formula	space group	case	functional	remark	result	lab value
zinc blende cadmium telluride	-	-	B3LYP	-	computed band gap 1.5 eV	band gap 1.5 eV (bulk)
Cs2SnI6	Fm-3m	-	PBE+D3(BJ)	without LO-TO splitting	highest zone-center phonon 154 cm-1	-
F1 Fe1 O3 Sr2	P4/nmm	AFM, alternating (001) planes	PBEsol	-	volume 14 Å³/atom	F1 Fe1 O3 Sr2 (P4/nmm): volume 14.05 Å³/atom (293 K, diffraction)
Ir1 Ni1 Si4	R-3m	2.5 GPa	PBE	-	density of states within about 0.2 eV of the Fermi level 0.233 states/eV per atom	-
C2 Si1 Ti1	P6_3mc	-	PBEsol	-	volume 12 Å³/atom	-
Al3 C5 Ti3	P6_3/mmc	-	PBEsol	-	formation energy -0.5 eV/atom	-
Cr1 O18 Rb2 W5	Cmmm	-	PBE+U	-	formation energy -2.2 eV/atom	-
Al1 O3 Y1	P3m1	-	PBE	without LO-TO splitting	highest zone-center phonon 749 cm-1	-
Br3 Cl3 Cs3 Lu1	R3m	-	PBE0@PBE	-	computed band gap 6.3 eV	-
Fe1 Mn1 Ni3 Pt3	P-4m2	ε_biax = -1.5% in the (001) plane	r2SCAN	-	volume 13 Å³/atom	-
Co2Pt3Ni3	Pmmm	-	MACE-MPA-0 (machine-learned potential)	-	shear modulus (Hill average) 97.00 GPa; Young's modulus (Hill average) 254.0 GPa	-
Rh5 Ti3	Pbam	[100], [001] shear strain component = +2.25%	MACE-MPA-0 (machine-learned potential)	-	energy relative to the unstrained cell 2.050 meV/atom; shear stress 1.990 GPa	-
Co4HfAl3	Im-3m	-	PW91	-	magnetic moment 0.1 μB/atom	-
filled skutterudite LaOs4Sb12	-	-	PBE	-	volume 25 Å³/atom	-
Cl6 In1 Li1 Rb2	P4/mmm	same cell size and shape as Cs2LiInCl6	PBEsol	-	elastic constant C33 19.86 GPa; elastic constant C44 5.01 GPa	-
Cd1 Mg1 S4 Zn2	P3m1	ε_biax = -0.75% in the (0001) plane	AM05	-	computed smallest direct gap 1.668 eV	-
C4 Ge4 Hf1 Si7	P3m1	-	PBE	-	density of states within about 0.4 eV of the Fermi level 0.286 states/eV per atom	-
Ag2 Cu1 Ni3 Sn2	Pm	-	MACE-MPA-0 (machine-learned potential)	-	volume 15 Å³/atom	-
Co2 Pd2 S1 Se1 Te2	P3m1	-	revTPSS	-	density of states within about 0.2 eV of the Fermi level 0.741 states/eV per atom	-
Pb2 S1 Se1	P-4m2	-	AM05	without LO-TO splitting	highest zone-center phonon 202 cm-1	-
In2 N5 Sc2 Y1	R3m	-	PBEsol	-	hole mass (harmonic mean over directions) 0.421 m_e	-
Al1 As1 Ga3 N3	Cm	-	r2SCAN	-	density 5.412 g/cm³; mean distance to the nearest neighbour 2.008 Å; lattice constant a 11.25 Å; lattice constant b 3.361 Å; lattice constant c 5.823 Å; β of the conventional cell 100.3 °	-
defect chalcopyrite cadmium aluminum selenide	-	ε_biax = +0.8% in the (001) plane	TASK	-	computed smallest direct gap 3.659 eV	unstrained CdAl2Se4 (I-4): band gap 3.07 eV (single crystal, 85 K, transmittance and reflectance)
Na2InMnF8	Cmcm	-	PBE+U	-	formation energy -2.9 eV/atom	-
Al1 As1 B1 Sb1	Pmm2	-	PBEsol	-	bulk modulus 81 GPa	-
T′-La2CuO4	I4/mmm	-	PBEsol	-	lattice constant a 3.962 Å; lattice constant c 12.49 Å; density 6.867 g/cm³; mean distance to the nearest neighbour 2.194 Å; shortest distance from Cu to its first shell of neighbours 1.981 Å; longest distance from Cu to its first shell of neighbours 1.981 Å	a = 3.814, c = 13.15 Å (tetragonal, tetragonal approximation of orthorhombic structure); La2CuO4 (Cmce): density 7.03 g/cm³ (single crystal, annealed in N2)
Nb1 O4 Ti1	I-4m2	-	r2SCAN	-	volume 12 Å³/atom	-
Cl1 Se1 Zn1	P2_1/m	-	r2SCAN+D3(BJ)	-	volume 22 Å³/atom	-
Co2 In1 Ni1	Cmmm	-	revTPSS	-	computed band gap 0.0 eV	-
potassium carbonate (K2CO3)	P6_3/mmc	uniaxial strain ε = +3% along [0001]	PBEsol	-	computed smallest direct gap 3.131 eV	-
Hf1 O8 Ti2 Zr1	C2/m	ε_biax = -1% in the (100) plane	r2SCAN	-	longest distance from Hf to its first shell of neighbours 2.090 Å; strain normal to the (100) plane 1.233 %	-
Li2MnF6	P-3m1	-2% biaxial strain in the (0001) plane	PBEsol	-	largest spin moment on one atom 2.712 μB; energy relative to the unstrained cell 3.950 meV/atom; mean in-plane stress, positive in tension -2.470 GPa	-